Simulation summary

When KAg2BS3 (P-1) is calculated with r2SCAN+rVV10, the mass density is 3.93 g/cc and the cohesive energy (E_coh) is 3.81 eV per atom.
We ran HSE06 hybrid DFT on glaserite-type NaBaPO₄ and found that its formation enthalpy is -2.68 eV per atom.
When K₂AuCrF₆ (P-3m1) is calculated with DFT (PBE), the spontaneous magnetization μ_0M_s in GGA-PBE is 0.20 T.
When Ba₃Mg₄Ir₄ (I-43m) is calculated with r2SCAN meta-GGA, the formation enthalpy is -0.24 eV per atom.
When Ti₂MoTc (Fm-3m) is calculated with r2SCAN meta-GGA, the magnetization M is 0.00 Bohr magnetons per atom.
When NiFeBO₄ (Pnma) is calculated with r2SCAN meta-GGA, the computed VBM–CBM gap is 1.19 eV.
We ran r2SCAN meta-GGA on ordered Cs₀.₅Na₀.₅Cu₃S₂ (Cmcm) and found that its magnetization M is 0.00 Bohr magnetons per atom.
We ran DFT-LDA on LuThPt2 (Pmmn) and found that its mass density is 15.28 g/cc and its total DOS at the Fermi energy is 0.58 per eV per atom.
We ran r2SCAN meta-GGA on LiCoMnO₄ (Imma) and found that its computed Eg (direct) is 1.40 eV.
We ran HSE06 hybrid DFT on ordered Sr₀.₅Ca₀.₅MgSi (P2₁/m) and found that its computed VBM–CBM gap is 0.32 eV.
When lithium tetrachlorozincate (Fd-3m) is calculated with DFT (PBE), the mass density is 2.59 g/cc, the E_hull (compound itself excluded from the hull) is 21 meV/atom and the cohesive energy (E_coh) is 3.00 eV per atom.
We ran r2SCAN meta-GGA on maricite sodium manganese phosphate and found that its computed VBM–CBM gap is 3.14 eV. In the lab, it shows a band gap of 5.18 eV (powder, UV-vis absorption).
When Fe₂GeO₅ (P-1) is calculated with r2SCAN+U, the mass density is 4.54 g/cc and the E_hull (compound itself excluded from the hull) is 71 meV/atom.
When Al(OH)3 (Cc) is calculated with r2SCAN+D4, the magnetization M is 0.00 Bohr magnetons per atom.
We ran r2SCAN with independent particles and G0W0's gap, where absorption reaches 1 per μm on tetragonal inverse spinel magnesium orthostannate (gap: G0W0, wavelength: 589, thickness: 500) (remark: by direct transitions alone, 0.15 eV above the indirect gap) and found that its absorption onset (α = 1 μm⁻¹) is 5.94 eV.
When claudetite I (arsenic trioxide) is calculated with DD-r2SCANH with spin-orbit coupling, the offset of the lowest direct gap above the band gap computed with DD-r²SCANH is 0.24 eV.
We ran r2SCAN+U fit to orders, mean field on zinc blende manganese(II) oxide (transition: Néel) and found that its molecular-field Néel point (fit to ordered spin states) is 368 K.
When BaCu₂O₂ (P-3m1) is calculated with r2SCAN meta-GGA, the volume is 23.1 A^3/atom. When BaCu2O2 (I41/amd) is measured, the volume is 16.48 Å³/atom (diffraction).
We ran DFT (PBE) on CsLi₂CoH₆ (Cmmm) and found that its mass density is 2.70 g/cc and its cohesive energy (E_coh) is 2.59 eV per atom.
We ran r2SCAN+U on K₂Ni₂(TeO₃)₃ (R3m) and found that its volume is 15.8 A^3/atom.
When RbLaEuF6 (P3) is calculated with r2SCAN meta-GGA (remark: the magnetic order is undecided), the magnetization M is 0.78 Bohr magnetons per atom.
We ran r2SCAN meta-GGA on CaZnSi (P6₃/mmc) and found that its volume is 21.0 A^3/atom.
When orthorhombic strontium hafnate (Pnma) is calculated with HSE06 hybrid DFT, the computed VBM–CBM gap is 5.85 eV. Experimentally, SrHfO3 (Pnma) has a band gap of 6.1 eV (film, spectroscopic ellipsometry).
When magnesium carbonate (P2₁3) is calculated with r2SCAN meta-GGA, the magnetization M is 0.00 Bohr magnetons per atom.